## α-Cr2O3, (11-20) in-plane biaxial strain of +1%
DFT-PBE results
highest spin magnetic moment among all atomic sites: 2.823 μ_B
observed: unstrained Cr2O3 (R-3c): ordered moment = 2.48 μB (for Cr, by spherical neutron polarimetry)

## BaSrNiAsO6 (space group F-43m), +2% uniaxial strain along [001]
DFT (LDA) results
remark: doubtful
electronic density of states near the Fermi level (within about 0.2 eV): 0.487 states/eV per atom

## Al1 N2 Sc1 (space group R-3m)
DFT-r2SCAN results
lowest zone-centre optic mode frequency (negative when imaginary): 220.4 1/cm

## wurtzite MgO (space group P63mc), (0001) in-plane biaxial strain of +0.75%
rigid-ion Morse (force field) results
atomic volume: 12 Å3/atom
observed: unstrained MgO (Fm-3m): volume = 9.33 Å³/atom (diffraction)

## N3 Nb1 Ta1 Ti1 (space group C2/c)
DFT (LDA) results
atomic volume: 10 Å3/atom

## rock-salt TiN (space group Fm-3m), (110) in-plane biaxial strain of -1.5%
DFT (LDA) results
atomic volume: 9 Å3/atom
observed: unstrained TiN (Fm-3m): volume = 9.49 Å³/atom (diffraction)

## Br4 Cd1 Hg1 (space group P-4m2), (001) in-plane biaxial strain of +1%
DFT-HSE06 results
calculated electronic band gap: 2.6 eV

## LaYRh6Al4 (space group P6/mmm), on the lattice of LaYRh6Sn4
DFT-r2SCAN results
remark: doubtful
electronic density of states near the Fermi level (within about 0.4 eV): 0.669 states/eV per atom

## Mo2 Nb1 Ta1 (space group Fm-3m)
DFT-PBEsol results
lowest zone-centre optic mode frequency (negative when imaginary): 189.1 1/cm

## pyrite-type OsS2
BLYP results
remark: without LO-TO splitting
ω_max(Γ): 418 1/cm

## Si7 Sn1 (space group Amm2)
GFN1-xTB (tight binding) results
Hill-averaged shear modulus GH: 39.51 GPa
polycrystalline Young's modulus (Hill): 101.8 GPa
Poisson's ratio (Hill): 0.288
empirically estimated Vickers hardness: 5.966 GPa
longitudinal wave speed cL in a polycrystal: 6.825 km/s
aggregate shear-wave velocity VS: 3.724 km/s

## C1 Cr1 N1 W1 (space group I-4m2), under 6 GPa
DFT-PBE results
electronic density of states near the Fermi level (within about 0.2 eV): 0.619 states/eV per atom
degree of spin polarisation around EF: 17.94 %
highest spin magnetic moment among all atomic sites: 1.892 μ_B